WMnO₄ (space group P-1) by r2SCAN => unit-cell edge length a 4.708 angstrom, length of lattice vector b 5.572 angstrom, c-axis lattice parameter 5.606 angstrom
Sc₂S₂Te(010) (space group Immm), d_slab = 12.6 Å by LDA => ionization potential (IP) 5.65 eV
Mo₂TiWS₈ (space group P3m1) by HSE06+D3(BJ) => DOS near E_F (about ±0.4 eV) 0.091 states/eV per atom
Tl₃TiTa₄ (space group Cmmm) by r2SCAN => calculated E_gap 0.00 eV
Hf2PdAg3 (space group P4mm), neutral Ag vacancy (next to 4 Ag, 5 Hf and 1 Pd), 24-atom cell by PBEsol => DOS near E_F (about ±0.4 eV) 0.454 states/eV per atom
Fe12Ga2SiGe (space group I4/mmm) by r2SCAN (remark: doubtful: it includes the strain energy of another functional's geometry) => heat of formation -0.07 eV/atom
D019 WIr3 (space group P63/mmc), Pd substituting for Ir, 1 in 18 by optPBE-vdW => DOS near E_F (about ±0.4 eV) 0.655 states/eV per atom
Cu₂CaS₂(11-20) (space group P-3m1), d_slab = 7.7 Å by r2SCAN => CBM depth below vacuum 2.42 eV
Al₂AgV(110) (space group P4/mmm), d_slab = 9.7 Å by WC (remark: doubtful: it includes the strain energy of another functional's geometry) => surface formation energy 1.59 J m-2
Ga(010) (space group Cmcm), d_slab = 16.0 Å by HSE06 => DOS near E_F (about ±0.2 eV) 0.311 states/eV per atom
InRuZr, (010)-oriented film, approximately 12 Å in thickness, {001}-oriented in the parent tetragonal frame, gallium in place of the outermost indium by PBEsol => average nearest-neighbor distance 2.666 angstrom, vertical distance between the top and bottom atoms 8.999 angstrom, distance from a substituent to the closest unsubstituted atom of the slab 2.568 angstrom
ScSnO2 (space group R-3m) by HSE06 (remark: doubtful: it includes the strain energy of another functional's geometry) => heat of formation -2.52 eV/atom
IrTa₈ (space group I4/mmm), neutral Ir_Ta defect (14-fold site), 27 atoms/cell by optPBE-vdW => DOS near E_F (about ±0.4 eV) 0.853 states/eV per atom
In2Al3N5 (space group C2) by r2SCAN => unit-cell edge length a 10.21 angstrom, length of lattice vector b 4.626 angstrom, c-axis lattice parameter 7.245 angstrom
Cd5Se3Te2 (space group R3m), (010) surface, 4.4 Å film by HSE06 => calculated E_gap 2.73 eV; vs experiment: CdSe0.6Te0.4 (hexagonal, P63mc): band gap 1.55 eV (film, optical absorption)
CuTaGe (space group Pnma) by HSE06 => DOS near E_F (about ±0.4 eV) 0.159 states/eV per atom